| formula | space group | system | expt. | functional | volume [Å³ per atom] |
|---|---|---|---|---|---|
| TlMgAlCl6 | No. 149 | - | - | r2SCAN+SOC | 27.2 |
| Pt3Zn2Sb | No. 164 | - | - | r²SCAN | 16.4 |
| Ir2Ru | Immm | - | - | BEEF-vdW | 14.4 |
| Ba2IrCu | R3m | - | - | PBEsol | 33.5 |
| La2TaNb3Ru6 | No. 107 | - | - | PBEsol | 17.5 |
| K4SnGeSe2Te2 | Pm | - | - | PET-OMat-S+D3(BJ) (machine-learned potential) | 36.7 |
| ZrTe | No. 187 | - | volume = 23.63 Å³/atom (diffraction) | PBEsol | 23.3 |
| CaCdVO4 | No. 8 | - | - | r²SCAN | 13.6 |
| CuAuSn | No. 131 | - | - | mBEEF | 18.8 |
| MgCd2WN4 | I-42m | - | - | SOGGA | 14.3 |
| CSi3 | No. 187 | - | - | r²SCAN | 14.8 |
| Nb4Ru | No. 87 | - | - | PBEsol | 16.6 |
| RbRhO2 | No. 166 | - | - | SevenNet-0 (machine-learned potential) | 14.4 |
| Li2O | No. 136 | started as Pnnm | Li2O (Fm-3m): volume = 8.18 Å³/atom (diffraction) | PET-OMat-S (machine-learned potential) | 9.6 |
| K3RbAu2P2 | Pm | - | - | WC | 28.0 |
| CaIrGaAl | No. 160 | - | - | PET-OMAD-S (machine-learned potential) | 20.5 |
| ordered Ga0.4Al0.6P | No. 160 | at 4 GPa | - | LDA | 19.2 |
| VTa2NbC4 | No. 123 | - | - | SevenNet-l3i5 (machine-learned potential) | 10.9 |
| TaO | R-3m | - | TaO (Fm-3m): volume = 10.81 Å³/atom (diffraction) | r²SCAN | 11.0 |
| CaAuAs | P-6m2 | - | - | r²SCAN | 22.7 |
| AgCa2Br5 | No. 15 | - | - | PET-OMat-S (machine-learned potential) | 28.8 |
| LiVTe2 | No. 194 | +2% biaxial strain in the (0001) plane | - | PET-OMAD-S (machine-learned potential) | 21.3 |
| AuAg4 | No. 87 | at 5 GPa | - | mBEEF | 16.6 |
| Au5Ag | No. 65 | - | - | BEEF-vdW | 18.6 |